## CaRh$_{3}$Sn$_{2}$ (P6mm), Ta substituting for Ca (Ta$_\text{Ca}$), 1 of 6 replaced
DFT (LDA) results
DOS within ~0.4 eV of E$_{F}$: 0.501 states/eV per atom

## (010)-oriented Bi$_{2}$Se$_{2}$Te surface (Immm), thickness t = 8.7 Å
HISS+SOC results
calculated energy band gap: 0.49 eV
experiment: bulk Bi2Se2Te (alloy, R-3m): band gap 0.25 eV (ARPES at 10-80 K)